We ran vdW-DF-cx on Cs2NaLaCl6 (cesium sodium lanthanum chloride) (P4/mmm) (P4/mmm configuration, 33% heteroatomic pairs) and found that its cell volume per atom is 34.4 Å³ per atom.
When Mn5ZnO8 (F-43m) is calculated with MACE-MPA-0 (machine-learned potential), the cell volume per atom is 11.6 Å³ per atom.
We ran PW91 on CsMn2P2 (I4/mmm) (biaxial ε_∥ = -1.6%, (001) plane) and found that its cell volume per atom is 21.1 Å³ per atom. Experiment gives unstrained CsMn2P2 (I4/mmm) a volume of 23.87 Å³/atom (diffraction).
We ran DFT-PBE on fcc tin and found that its cell volume per atom is 28.4 Å³ per atom. In the lab, Sn (I41/amd) shows a volume of 27.06 Å³/atom (298 K, diffraction).
When KCaCrF6 (P321) is calculated with PBE+U, the cell volume per atom is 16.1 Å³ per atom.
When Ge3C5 (P-43m) is calculated with GFN1-xTB (tight binding), the cell volume per atom is 10.4 Å³ per atom.
We ran DFT (r2SCAN) on LiAlHf2O6 (P4/mmm) and found that its cell volume per atom is 12.8 Å³ per atom.
When Ta2Si3C5 (I-4m2) (biaxial ε_∥ = +1.6%, (001) plane) is calculated with DFT-PBEsol, the cell volume per atom is 12.0 Å³ per atom.
When SnGe (I212121) (-0.8% biaxial strain in the (001) plane) is calculated with PET-OMat-S (machine-learned potential), the cell volume per atom is 29.7 Å³ per atom.
When Fe3CoMnNi (P4mm) is calculated with PET-OMat-S (machine-learned potential), the cell volume per atom is 11.1 Å³ per atom.
When Cu2NF (P-4m2) is calculated with DFT-PBE, the cell volume per atom is 12.1 Å³ per atom.
We ran PET-MAD-S 1.6 (machine-learned potential) on CaTiMoO6 (P312) (uniaxial [0001] strain of +2%) and found that its cell volume per atom is 12.7 Å³ per atom.
We ran PET-OMat-S+D3(BJ) (machine-learned potential) on WMo3S6Se2 (Pm) (+1% uniaxial strain along [010]) and found that its cell volume per atom is 18.2 Å³ per atom.
When Nb2CGe MAX phase (P63/mmc) is calculated with PET-OMat-S (machine-learned potential), the cell volume per atom is 14.6 Å³ per atom.
When TiNiSb (F-43m) is calculated with DFT-PBEsol, the cell volume per atom is 16.9 Å³ per atom. Measurements on it find a volume of 16.92 Å³/atom (diffraction).
We ran PET-OMat-S (machine-learned potential) on Sn2GeSi3N8 (Pm) (biaxial ε_∥ = -1%, (010) plane) and found that its cell volume per atom is 12.6 Å³ per atom.
We ran DFT-PBEsol on zincblende aluminum phosphide (F-43m) (under 3 GPa) and found that its cell volume per atom is 19.8 Å³ per atom.
When VTaC2 (R-3m) is calculated with DFT-PBEsol, the cell volume per atom is 9.9 Å³ per atom.
We ran DFT-PBE on MoZrS4 (Cmmm) and found that its cell volume per atom is 21.1 Å³ per atom.
When TaNbCN (Cm) (Cm configuration, 62% heteroatomic pairs) is calculated with DFT-PBE, the cell volume per atom is 11.2 Å³ per atom.
We ran DFT (r2SCAN) on InGa3Al4N8 (Cm) (uniaxial [001] strain of +1%) and found that its cell volume per atom is 11.4 Å³ per atom.
We ran PET-OMat-S (machine-learned potential) on ZrMg3 (Pm-3m) and found that its cell volume per atom is 22.2 Å³ per atom.
We ran DFT-PBEsol on Mg2Cd (Fm-3m) (remark: doubtful) and found that its cell volume per atom is 24.7 Å³ per atom.
We ran DFT-PBE on Ba2TiSnO6 (P4/mmm) and found that its cell volume per atom is 13.8 Å³ per atom.